First-principles data

Calculations on SrPb2Te3 (space group P-3m1, trigonal) with HSE06+BSE yield an optical transition energy (median) of 2.965 eV.
With DFT (PBEsol), we obtain for titanite-type CaGe2O5 (space group C2/c, monoclinic) a heat of formation of -2.2 eV/atom.
With DFT (PBEsol), we obtain for HfGe (space group Pnma, orthorhombic) a B0 of 140 GPa.
Calculations on KYS2 (space group R-3m) (on the lattice of KLaS2) with DFT (PBEsol) yield an elastic modulus C13 of 10.23 GPa, an elastic modulus C33 of 47.69 GPa, an elastic modulus C44 of 18.15 GPa, a Poisson's ratio (Voigt–Reuss–Hill average) of 0.175, a vL (polycrystal) of 4.469 km s⁻¹ and a transverse acoustic velocity vT in polycrystalline form of 2.804 km s⁻¹.
With r2SCAN meta-GGA, we obtain for Fe2NiAl3 (space group P4/mmm) a heat of formation of -0.3 eV/atom.
With PET-OMat-S (machine-learned potential), we obtain for Zr3PdNi3Bi4 (space group Pm, monoclinic) a heat of formation of -0.3 eV/atom.
With HSE06 hybrid DFT, we obtain for NiAgCu2In2 (space group P3m1) an elastic modulus C33 of 202.9 GPa, an elastic modulus C44 of 25.26 GPa, a Poisson's ratio (Voigt–Reuss–Hill average) of 0.364, a vL (polycrystal) of 4.008 km s⁻¹, a transverse acoustic velocity vT in polycrystalline form of 1.853 km s⁻¹ and a Debye temperature (elastic) of 248.7 K.
With r2SCAN+rVV10, we obtain for C6H8Cl2N2Ni (space group P2/c, monoclinic) an average distance from the Ni site to its 2 nearest neighbors of 1.894 angstrom.
Calculations on Cu2HgSnTe4 (space group Fmm2, orthorhombic) with BLYP yield a volume of 33 A^3/atom.
With PET-OMat-S (machine-learned potential), we obtain for YUBi2 (space group P4/mmm, tetragonal) a volume of 32 A^3/atom.
Calculations on Sn2TiO4 (space group P42/mbc, tetragonal) (+1.5% [110] uniaxial strain) with AM05 yield a calculated direct band gap of 1.102 eV. In experiments on unstrained Sn2TiO4 (P42/mbc), the band gap is 1.5 eV (powder, surface photovoltage spectroscopy).
Calculations on AgLiWO4 (space group C2, monoclinic) (I-4 atomic arrangement) with CAM-B3LYP yield a calculated Eg of 7.5 eV.
Calculations on Fe2CoNi5 (space group Pmmm, orthorhombic) (+2.4% [001] uniaxial strain) with DFT (PBEsol) yield a near-Fermi-level density of states (DOS, window half-width ≈ 0.2 eV) of 0.684 states/eV per atom, a spin polarization near EF of -55.48 %, a largest single-site spin moment (m_max) of 2.773 μB, an E_strain of 3.249 meV/atom and a tension-positive uniaxial stress of 4.173 GPa.
Calculations on NbRh5 (space group Cmmm, orthorhombic) with WC yield a near-Fermi-level density of states (DOS, window half-width ≈ 0.2 eV) of 0.829 states/eV per atom.
Calculations on Li3AuI4 (space group Amm2) with HSE06 hybrid DFT yield an electron effective mass of 0.26 m0.
Calculations on URh2Pb2 (space group I4/mmm) with DFT (PBEsol) yield a volume of 22 A^3/atom.
With r2SCAN meta-GGA, we obtain for Li2HgSiS2Se2 (space group Fmm2, orthorhombic) a volume of 22 A^3/atom.
With SCC-DFTB+LJ (tight binding), we obtain for C34H24O2 (space group C2/c, monoclinic) a calculated Eg of 1.3 eV.
With HSE06@PBE, we obtain for NaTlGeF6 (space group F-43m) a calculated Eg of 6.5 eV.
Calculations on Ta5WMn4 (space group P4/mmm, tetragonal) with SevenNet-l3i5 (machine-learned potential) yield a volume of 15 A^3/atom.
Calculations on Ag (space group Im-3m, cubic) (+2.4% [001] uniaxial strain) with r2SCAN meta-GGA yield a near-Fermi-level density of states (DOS, window half-width ≈ 0.2 eV) of 0.269 states/eV per atom, a mean Fermi velocity ⟨vF⟩ of 14.45 10⁵ m/s and a tension-positive uniaxial stress of -1.231 GPa.
With DFT (PBEsol), we obtain for ZrTa2C3 (space group I4/mmm) (+2.4% uniaxial strain along [100]) a volume of 12 A^3/atom.
Calculations on CsHS (space group P21/m, monoclinic) with HISS yield an electron effective mass of 0.40 m0.
With r2SCAN meta-GGA, we obtain for SrAg2Pt (space group Cmcm, orthorhombic) a near-Fermi-level density of states (DOS, window half-width ≈ 0.2 eV) of 0.306 states/eV per atom.
Calculations on FeZn6 (space group Fm-3m, cubic) (FM ordering) with DFT (PBEsol) yield a near-Fermi-level density of states (DOS, window half-width ≈ 0.4 eV) of 0.346 states/eV per atom and a largest single-site spin moment (m_max) of 1.196 μB.
Calculations on La6CoSn2 (space group P-62m, hexagonal) (biaxial ε∥ = +0.75%, (0001) plane) with PET-OMat-S (machine-learned potential) yield an E_strain of 0.274 meV/atom and a direction-averaged in-plane stress σip (positive for tension) of 0.148 GPa.
With HISS, we obtain for CdLaAu2Zn2 (space group C2/m, monoclinic) (at the lattice parameters of MgLaAu2Zn2) a near-Fermi-level density of states (DOS, window half-width ≈ 0.2 eV) of 0.419 states/eV per atom.
With OFR2, we obtain for Pd3Ag2Sn (space group Cmmm, orthorhombic) a volume of 16 A^3/atom.
With r2SCAN meta-GGA, we obtain for Al2Ga2N3As (space group P3m1) a volume of 13 A^3/atom.
With r2SCAN+D3(BJ), we obtain for C6H10N22O4 (space group P-1) a calculated Eg of 3.1 eV.
With optB88-vdW, we obtain for ZrW2MoSe3S5 (space group Pm, monoclinic) (ε = +1% along [100], all other strain components zero) a near-Fermi-level density of states (DOS, window half-width ≈ 0.4 eV) of 0.299 states/eV per atom.
With HSE06+D3(BJ), we obtain for MnFeSe2 (space group P-4m2) (remark: doubtful: it includes the strain energy of another functional's geometry) a heat of formation of -0.2 eV/atom.